Calculated properties

formula  symmetry  case  theory  remark  result  lab value
Sr2MgMoO6  I4/m  -  GGA-PBE  -  lattice parameter a 5.611 Å; cell length c 8.033 Å; mass per unit volume 5.141 g/cm^3; average distance from each atom to its closest neighbor 2.085 Å  a = 5.571, c = 7.923 Å (298 K, neutron powder diffraction)
Pb₂TiZrO₆  P4/mmm, tetragonal  -  SevenNet-0 (machine-learned potential)  -  volume 13.7 A^3/atom  -
Hf3ZrS8  C2/m  -  rVV10  -  calculated E_g (direct) 0.787 eV  -
Na₄Br₃Cl  Pm3̄m, cubic  -  GGA-PBEsol  -  calculated E_g (direct) 4.247 eV  -
Li₇TaO₆  R3, rhombohedral  -  LDA  -  lattice parameter a 5.444 Å; cell length c 14.41 Å; mass per unit volume 4.383 g/cm^3; average distance from each atom to its closest neighbor 1.886 Å; minimum first-shell distance around O 1.827 Å; first-shell O bond distance (max.) 2.050 Å  -
AgLiCu₂Te₂  P3̄m1, trigonal  in the NaLiCu₂Te₂ lattice  WC  -  DOS near E_F (about ±0.2 eV) 0.092 states/eV per atom  -
B1 CdO  -  -  PBE+D3(BJ)  doubtful  DOS near E_F (about ±0.4 eV) 0.043 states/eV per atom  -
LaLuAl2O6  Pm  -  SevenNet-0+D3(BJ) (machine-learned potential)  without LO-TO splitting  maximum zone-center phonon frequency (no LO-TO splitting) 860 cm-1  -
Ca₂ScTaO₆  I4/m, tetragonal  -  GGA-PBE  -  calculated E_g (direct) 3.656 eV  -
HfTa₂MoC₄  R3m, rhombohedral  [11̄00] axis strained by +3%, remaining dimensions unchanged  r²SCAN  -  average distance from each atom to its closest neighbor 2.238 Å; minimum first-shell distance around Hf 2.280 Å; first-shell Hf bond distance (max.) 2.335 Å  -
Cd₂As₃I  C2/c, monoclinic  -  GGA-PBEsol  -  minimum first-shell distance around As 2.426 Å; first-shell As bond distance (max.) 2.729 Å  -
Cu₃AsS₄  P4̄3m, cubic  -  GGA-PBE  -  calculated energy gap 0.00 eV  Cu3AsS4 (phase not stated): band gap = 1.24 eV (298 K)
PdPt₃SiGe₃  Pm, monoclinic  -  GGA-PBE  -  DOS near E_F (about ±0.2 eV) 0.280 states/eV per atom  -
BaCuB₂O₅  C2, monoclinic  -  PET-OMat-S (machine-learned potential)  -  volume 13.7 A^3/atom  volume = 13.04 Å³/atom (diffraction)
R8 Si  R-3  -  PET-MAD-S 1.6 (machine-learned potential)  -  C44 62.32 GPa  -
rutile GeO2  P42/mnm  -1% uniaxial strain along [100]  GGA-PBEsol  -  cell length c 2.891 Å; mass per unit volume 6.166 g/cm^3; average distance from each atom to its closest neighbor 1.886 Å; minimum first-shell distance around O 1.886 Å; first-shell O bond distance (max.) 1.911 Å; strain averaged over the two transverse directions 0.330 %  unstrained GeO2 (tetragonal, P42/mnm): a = 4.396, c = 2.863 Å; unstrained GeO2 (α, tetragonal, P42/mnm): density = 6.239 g/cm³ (293 K)
sodalite-type Ca₄Al₆O₁₃  -  ε_biax = -3% in the (001) plane, all other strains zero  GGA-PBE  -  calculated E_g (direct) 4.248 eV  -
InAlGa₂N₃P  Pm, monoclinic  -1% (001) biaxial strain  HSEsol  -  calculated energy gap 0.54 eV  -
D022 VPd3  I4/mmm  -  GGA-PBEsol  -  lattice parameter a 3.815 Å; cell length c 7.705 Å; mass per unit volume 10.96 g/cm^3; average distance from each atom to its closest neighbor 2.698 Å  a = 3.847, c = 7.753 Å (D022)
In₄SeS₃  P3m1, trigonal  -  PBE+D3(BJ)  -  compression modulus 29 GPa  -
Pd₄GeSi₃  R3, rhombohedral  -  MACE-MPA-0 (machine-learned potential)  -  lowest optical phonon frequency at Γ (imaginary shown as negative) 69.28 cm-1  -
zinc-blende InP  F-43m  +1% biaxial strain in the (001) plane  PET-OMat-S (machine-learned potential)  without LO-TO splitting  maximum zone-center phonon frequency (no LO-TO splitting) 281 cm-1  unstrained InP (zinc blende, F-43m): highest zone-centre phonon = 305 cm⁻¹ (single crystal, 300 K, Raman scattering)
K₅NI₂  P4/mmm, tetragonal  -  SevenNet-0 (machine-learned potential)  without LO-TO splitting  maximum zone-center phonon frequency (no LO-TO splitting) 201 cm-1  -
Ag2I3  R-3c  at 8 GPa  GFN1-xTB (tight binding)  -  DOS near E_F (about ±0.2 eV) 0.639 states/eV per atom  -
TaNbCN  Pm  -  r2SCAN+rVV10  -  DOS near E_F (about ±0.2 eV) 0.515 states/eV per atom  -
B₄N₃P  P6̄m2, hexagonal  -  revPBE+D3(BJ)  -  calculated E_g (direct) 0.319 eV  -
bcc Sb  -  -  r²SCAN  -  mass per unit volume 7.529 g/cm^3; average distance from each atom to its closest neighbor 3.268 Å; lattice parameter a 3.773 Å; shortest distance between antimony and a neighbouring atom 3.268 Å  Sb (grey, R-3m): density = 6.68 g/cm³ (293 K)
Pt₂Ni₂Ga₃Al₃  Pm, monoclinic  +3% (001) biaxial strain  LDA (VWN)  -  calculated energy gap 0.00 eV  -
Fe4Ni3  Immm  -  SevenNet-l3i5 (machine-learned potential)  -  G_VRH 47.95 GPa; polycrystalline Young's modulus (Hill) 130.2 GPa  -
cubic K₃Bi  -  -1% strain applied along the [110] axis  GGA-PBEsol  -  elastic strain energy 0.205 meV per atom; axial stress under uniaxial loading (tensile positive) -0.158 GPa  -
rutile VO₂  -  ε_biax = +2.4% in the (001) plane, all other strains zero  GGA-PBE  -  DOS near E_F (about ±0.2 eV) 0.569 states/eV per atom; electron spin polarization in an energy window around E_F 97.26 %; maximum local spin moment 0.855 Bohr magnetons; elastic strain energy 16.21 meV per atom; avg. in-plane stress (+ = tension) 10.12 GPa  -
W4S3Se5  P3m1  P3m1 order with 25% unlike pairs  PBE+D3(BJ)  -  volume 18.9 A^3/atom  -